According to DFT-r2SCAN, ordered Ga₀.₂₅Al₀.₇₅Sb₀.₂₅As₀.₇₅ (space group Amm2, orthorhombic) has an enthalpy of formation of -0.46 eV/atom. According to DFT-r2SCAN, a neutral phosphorus monovacancy (V(P)) in ordered Al₂P₀.₅Sb₀.₅Bi (space group P3m1, trigonal) (supercell of 32 atoms) has a DOS within ~0.4 eV of E_F of 0.139 states/eV per atom. According to revTPSS, the (100) surface of BaSrHfZrO6 (space group I-4) (8.8 Å film) (remark: doubtful: it includes the strain energy of another functional's geometry) has a surface energy σ of 1.25 J m⁻². As measured, HfO2 (phase not stated) has an electron affinity of 2.5 eV. According to HSE06@PBE, the (010) HfO₂ surface (space group P2₁2₁2, orthorhombic) (10.3 Å slab) has an E_vac − E_CBM of 1.56 eV. When HfSi (Pnma) is measured, the volume is 16.97 Å³/atom (diffraction). According to CHGNet 0.3.0 (machine-learned potential), FeB-type HfSi (space group Pnma) has a mean atomic volume of 17.2 A^3/atom. According to DFT-PBEsol, a neutral germanium antisite on the silicon site (Ge(Si)) (site 1 of 2) in ordered Sn₀.₂Si₀.₃Ge₀.₅ (space group Cm, monoclinic) (30-site supercell, all Δμ = 0 relative to the elemental phases) has an E_form of -0.08 eV. According to HSE06@PBE, the (110) ordered Ge₀.₅Si₀.₅C surface (space group I-42d, tetragonal) (6.4 Å slab, dangling bonds saturated with H) has an IP of 5.49 eV. When Ba2YNbO6 (Fm-3m) is measured, the band gap is 3.8 eV (powder, diffuse reflectance). According to PW91, Ba₂YNbO₆ (space group Fm-3m, cubic) has a calculated smallest direct gap of 2.992 eV. At the DFT-PBE level, Rb₃Ag₂AuC₆N₆ (space group P-1, triclinic) shows a mean separation ⟨d⟩ between silver and its 2 closest neighbors of 2.037 Å. According to optB86b-vdW, the (110) B2 FeAl surface (10.2 Å slab) has a work function of 4.70 eV. According to rSCAN, the (001) CaBi₂ surface (space group Cmcm, orthorhombic) (11.3 Å slab) has a DOS within ~0.2 eV of E_F of 0.565 states/eV per atom. According to CHGNet 0.3.0 (machine-learned potential), Zr2HfTiO8 (space group P1) has a mean atomic volume of 11.7 A^3/atom. According to DFT-r2SCAN, a neutral W vacancy in W (space group Im-3m) (32-atom cell) has a DOS within ~0.4 eV of E_F of 0.430 states/eV per atom. At the SevenNet-l3i5 (machine-learned potential) level, bromine on the sulfur site (Br(S)) in a sheet of ordered In₀.₅Ga₀.₅S₀.₅Se₀.₅ (1/9 substitution) shows a substitutional energy of -0.18 eV. At the MACE-MPA-0 (machine-learned potential) level, BaCP2 (space group R-3m) shows an enthalpy of formation of -0.03 eV/atom. According to PBE0@PBE, a neutral tellurium monovacancy (V(Te)) (site 2 of 4) in ordered Mg₀.₂₅Cd₀.₇₅Te (space group P3m1, trigonal) (supercell of 32 atoms) has a calculated largest spacing between adjacent energy levels near the Fermi level of 2.110 eV and a calculated electronic gap between occupied and empty levels of 2.110 eV. According to DFT-PBEsol, a neutral Ga-on-In antisite in InGaZnO4 (space group R3m) (28-atom cell) has a mean outward displacement of first-shell atoms from the defect site of -0.119 Å and a displacement d_max of the most displaced host atom of 0.123 Å. According to PBE+D3(BJ), PbCdI₄ (space group P2/m, monoclinic) has a mean atomic volume of 38.6 A^3/atom. At the rev-vdW-DF2 level, ReAg₂Cl₆ (space group R-3, rhombohedral) shows a maximum local spin moment of 2.260 μB. At the DFT-PBEsol level, Cs₆Cl₅Br (space group Cmmm, orthorhombic) shows a compression modulus of 18 GPa. According to DFT-PBEsol, iron on the nickel site (Fe(Ni)) (next to 2 Ge and 1 Si) in ordered SrNiSi₀.₅Ge₀.₅ (space group Pmm2, orthorhombic) (doped with 25% iron) has an a of 4.003 Å, a lattice parameter b of 4.636 Å, a c of 6.935 Å, an average bond length at the dopant site (3 nearest neighbors) of 2.324 Å and a volume change per atom of 0.684 %. According to rSCAN, the (110) surface of HfNiSi (space group F-43m) (10.1 Å film) (remark: doubtful: it includes the strain energy of another functional's geometry) has a surface energy σ of 2.53 J m⁻². At the DFT-r2SCAN level, ordered Hf₀.₅Ti₀.₅Si₃O₈ (space group C2, monoclinic) (remark: doubtful: it includes the strain energy of another functional's geometry) shows an excess enthalpy over a mechanical mixture of C2 TiSi₃O₈ and C2 HfSi₃O₈ of -0.844 meV atom⁻¹. At the r²SCAN+D3(BJ) level, phosphorus on the oxygen site (P(O)) (site 3 of 4) in ZnSiO₃ (space group Imm2, orthorhombic) (1/30 substitution) (remark: doubtful: it includes the strain energy of another functional's geometry) shows a substitutional energy of 6.35 eV. Experimentally, InP (F-43m) has a surface energy of 0.86 J/m² ((110) face, fracture surface energy). According to DFT-r2SCAN, the (10-10) wurtzite InP surface (14.2 Å slab) has a surface energy σ of 0.63 J m⁻². According to optB88-vdW, a (010)-oriented film of PdNiSi₂ (film thickness ~12 Å, plane indexed on the ordered lattice, Pt replacing the outermost Pd atoms) has a DOS within ~0.2 eV of E_F of 0.470 states/eV per atom. According to DFT-PBEsol, Fe substituting for Ga (site 3 of 3) in In4Ga3As7 (space group Cm) (1 in 9) has an a of 7.237 Å, a lattice parameter b of 4.176 Å, a c of 23.89 Å, an average bond length at the dopant site (4 nearest neighbors) of 2.394 Å and a volume change per atom of -0.685 %. At the DFT-PBEsol level, a (0001)-oriented film of Sb (with a thickness of about 15 Å) shows an a of 4.311 Å, a nearest-neighbor distance averaged over all atoms of 2.921 Å and a thickness between the outermost atoms of 12.69 Å. According to WC, the (11-20) surface of CoAg (space group R-3m) (9.5 Å film) has a calculated bandgap of 0.00 eV. At the DFT-PBE level, Si3Ge5 (space group P-43m) shows an elastic-constant Debye temperature T_D of 415.8 K. According to PET-OMat-S (machine-learned potential), the (110) surface of WGeSi (space group P4/mmm) (4.6 Å film) has a surface energy σ of 1.71 J m⁻². At the SevenNet-l3i5 (machine-learned potential) level, a neutral hydrogen monovacancy (V(H)) (site 1 of 2) in Mg₃H₄O₅ (space group P-3m1, trigonal) (48-site supercell, all Δμ = 0 relative to the elemental phases) (remark: doubtful: it includes the strain energy of another functional's geometry) shows an E_form of 2.53 eV.